Computed values

## monoclinic C<sub>12</sub>H<sub>9</sub>NOS<sub>2</sub> (No. 14)
rVV10 results
remark: doubtful: the cell isn't fully relaxed
orientationally averaged effective hole mass (harmonic average): 1.869 mₑ

## C7H9NO2Se (P1), +2.4% uniaxial strain along [001], other dimensions held
r²SCAN+D3(BJ) results
remark: doubtful: a control may not isolate what it is meant to, or may not be quite as described
strain energy: 0.553 meV/atom
uniaxial tensile stress (negative in compression): 0.721 GPa

## orthorhombic Fe<sub>2</sub>PtPd (No. 47)
EAM (force field) results
average volume per atom: 13.0 A^3/atom

## trigonal In<sub>3</sub>As<sub>2</sub>Sb (No. 164), -1.2% uniaxial strain along [0001]
PBEsol results
density of states within about 0.2 eV of the Fermi energy: 0.475 states/eV per atom
strain energy: 0.484 meV/atom
uniaxial tensile stress (negative in compression): -0.562 GPa

## monoclinic TaW<sub>6</sub> (No. 12)
GFN1-xTB (tight binding) results
B<sub>0</sub>: 309 GPa

## monoclinic Ti<sub>4</sub>Co<sub>2</sub>CuIn<sub>4</sub> (No. 10)
SevenNet-l3i5 (machine-learned potential) results
formation energy from the elements: -0.28 eV atom⁻¹

## rock-salt stannous telluride (No. 225)
HSE06 results
remark: doubtful: it includes the strain energy of another functional's geometry
formation energy from the elements: -0.27 eV atom⁻¹
lab value: formation enthalpy -60.7 kJ/mol, or -0.315 eV/atom (298 K)

## GaBN2 (P3m1)
GW (G₀W₀@r²SCAN) results
calculated lowest direct band-gap energy E<sub>dir</sub>: 4.984 eV

## monoclinic Co<sub>2</sub>PdPtNi<sub>8</sub> (No. 12)
r²SCAN results
formation energy from the elements: -0.01 eV atom⁻¹

## orthorhombic YInS<sub>3</sub> (No. 36)
rev-vdW-DF2 results
strong-absorption onset (α = 10 μm⁻¹): 2.774 eV
optical reflectivity at a wavelength of 589 nm: 24.90 %
n at 589 nm: 2.990
k (589 nm): 0.077
n at 193 nm: 2.141
k (193 nm): 1.876

## orthorhombic C<sub>3</sub>H<sub>20</sub>N<sub>4</sub>S<sub>10</sub> (No. 42)
r²SCAN+rVV10 results
remark: doubtful
orientationally averaged effective hole mass (harmonic average): 4.217 mₑ

## rhombohedral In<sub>3</sub>Ga<sub>2</sub>AsSb<sub>4</sub> (No. 160), +1% biaxial strain in the (0001) plane
WC results
density of states within about 0.2 eV of the Fermi energy: 0.051 states/eV per atom
strain energy: 1.830 meV/atom
average in-plane normal stress (+ tensile, − compressive): 0.922 GPa

## tetragonal Cu<sub>3</sub>BiSe<sub>4</sub> (No. 121)
r²SCAN results
density of states within about 0.2 eV of the Fermi energy: 0.594 states/eV per atom

## tetragonal GeSb<sub>2</sub>S<sub>4</sub> (No. 119)
r²SCAN+rVV10 results
lattice constant a: 5.439 angstrom
lattice parameter c: 10.76 angstrom
ρ<sub>calc</sub>: 4.636 g/cm³
avg. NN distance r<sub>NN</sub>: 2.695 angstrom
minimum nearest-neighbour distance for Ge: 2.666 angstrom

## tetragonal Sc<sub>2</sub>B<sub>3</sub>N<sub>5</sub> (No. 119)
r²SCAN results
m<sub>e</sub>*: 0.66 mₑ

## Zr2PtNiSi4 (Pm), +3% biaxial strain in the (100) plane
PBEsol results
density of states within about 0.2 eV of the Fermi energy: 0.538 states/eV per atom
strain energy: 17.85 meV/atom
average in-plane normal stress (+ tensile, − compressive): 5.991 GPa

## orthorhombic Cd<sub>4</sub>Zn<sub>4</sub>Se<sub>7</sub>Te (No. 25)
HSE06 results
lattice constant a: 4.217 angstrom
b lattice parameter: 8.406 angstrom
lattice parameter c: 12.03 angstrom
ρ<sub>calc</sub>: 5.421 g/cm³
avg. NN distance r<sub>NN</sub>: 2.539 angstrom
shortest Te nearest-neighbour distance: 2.614 angstrom

## monoclinic Ag<sub>2</sub>MnF<sub>6</sub> (No. 12)
vdW-DF-C09 results
largest local magnetic moment (spin contribution): 2.716 Bohr magnetons

## rhombohedral Al<sub>7</sub>PAs<sub>2</sub>Sb<sub>4</sub> (No. 160)
HSE06 results
m<sub>e</sub>*: 0.17 mₑ

## KRhSe2 (R-3m), +2% uniaxial strain along [0001]
r²SCAN results
orientationally averaged effective hole mass (harmonic average): 1.279 mₑ
strain energy: 1.533 meV/atom
uniaxial tensile stress (negative in compression): 1.160 GPa

## HgO (R3m)
LDA results
average volume per atom: 16.4 A^3/atom
lab value: HgO (Imm2): volume 16.13 Å³/atom (diffraction)

## rhombohedral zinc metasilicate (No. 155), -1.5% biaxial strain in the (0001) plane
PBEsol results
remark: without LO-TO splitting
highest optical phonon frequency at Γ: 820 cm-1

## rhombohedral NiNa<sub>2</sub>Mn<sub>2</sub>O<sub>6</sub> (No. 146), on the lattice of NiAg2Mn2O6
B1WC results
largest local magnetic moment (spin contribution): 2.889 Bohr magnetons

## tetragonal Pb<sub>4</sub>HgS<sub>5</sub> (No. 79)
r²SCAN results
formation energy from the elements: -0.54 eV atom⁻¹

## tetragonal niobium(IV) oxide (No. 141)
MACE-MPA-0 (machine-learned potential) results
formation energy from the elements: -2.60 eV atom⁻¹
lab value: NbO2 (I41/a): formation enthalpy -794 kJ/mol

## rhombohedral PbSnSTe (No. 160)
r²SCAN results
formation energy from the elements: -0.43 eV atom⁻¹

## UPdSb2 (P4/nmm)
PBEsol results
formation energy from the elements: -0.40 eV atom⁻¹

## rhombohedral RuCu<sub>3</sub>Al<sub>3</sub> (No. 160), +2% uniaxial strain along [11-20]
HSE06 results
density of states within about 0.2 eV of the Fermi energy: 0.365 states/eV per atom
strain energy: 1.883 meV/atom
uniaxial tensile stress (negative in compression): 1.835 GPa

## monoclinic CuInCl<sub>4</sub> (No. 12)
optB88-vdW results
B<sub>0</sub>: 25 GPa

## triclinic WSn<sub>2</sub>S<sub>4</sub>Se<sub>2</sub> (No. 1), P1 order
rVV10 results
formation energy from the elements: -0.46 eV atom⁻¹

## orthorhombic CdZnSeTe (No. 25)
LDA results
average volume per atom: 27.4 A^3/atom

## tetragonal Be<sub>2</sub>Hg<sub>2</sub>ZnTe<sub>5</sub> (No. 119)
PBEsol results
calculated lowest direct band-gap energy E<sub>dir</sub>: 0.610 eV